First-principles data

[PBE with independent particles and HSE06's gap, at 589 nm] Cs3Ag3Sb2 [R-3m], gap: HSE06, wavelength: 589, thickness: 500: refractive index at 589 nm = 3.45, birefringence at 589 nm = 0.169
[r2SCAN] In2O3 [Pbcn]: bulk modulus = 183 GPa; vs measured: In2O3 (Ia-3): bulk modulus 184 GPa (powder, synchrotron XRD in diamond anvil cell at room temperature)